Simulation summary

Within DFT-PBE, CuInTe2 (#12) (remark: without LO-TO splitting) is found to have a top zone-centre optical mode of 150 cm⁻¹. Within MACE-MPA-0+D3(BJ) (machine-learned potential), Ca2SnPbO6 (#225) (remark: without LO-TO splitting) is found to have a top zone-centre optical mode of 818 cm⁻¹. Pb4SnTe5 (#166) was studied in DFT-PBEsol (remark: doubtful), where its CBM effective mass equals 0.12 m₀. NbAu7 (#229) was studied in DFT-PBE, where its E_f equals 0.18 eV atom⁻¹. ordered In0.75Al0.25P (#115) was studied in DFT-PBEsol, where its minimum optical phonon frequency ω_min at the Γ point (imaginary modes negative) equals 58.35 cm⁻¹. Within PBE0@PBE, an isolated sheet of Bi3SbSe2Te4 (strained -0.75% along both in-plane axes) (remark: doubtful) is found to have an ionization energy of 6.19 eV. Within DFT-PBEsol, MnZn4 (Im-3m) (+2% uniaxial strain along [001], other dimensions held) (remark: not the ground state) is found to have a mean nearest-neighbour distance of 2.461 Å, a shortest Zn–X distance (X in the first shell) of 2.461 Å and a distance from zinc to the furthest atom in its first coordination sphere of 2.461 Å. Within DFT-PBEsol, collapsed tetragonal LaFe2As2 (#139) is found to have a mean atomic volume of 16.7 Å^3/atom. Within optB86b-vdW, Si4GeC3 (#215) (ε = +1% along [111], all other strain components zero) (remark: doubtful) is found to have a D(E) averaged from about 0.2 eV below to about 0.2 eV above E_F of 0.110 states/eV per atom. Within DFT-PBEsol, YSc4N5 (I4/m) (-2% biaxial strain in the (110) plane) (remark: without LO-TO splitting) is found to have a top zone-centre optical mode of 583 cm⁻¹. In experiments on FeSb2 (Pnnm), the volume is 20.32 Å³/atom (diffraction). FeSb2 (Pnnm) was studied in PET-OMat-S (machine-learned potential), where its mean atomic volume equals 20.4 Å^3/atom. Within DFT-PBE, Cr2CN (#187) (-4.5% uniaxial strain parallel to [0001]) is found to have a D(E) averaged from about 0.2 eV below to about 0.2 eV above E_F of 0.474 states/eV per atom, a total energy per atom referenced to zero strain of 40.93 meV atom⁻¹ and a σ (uniaxial, tension positive) of -35.38 GPa.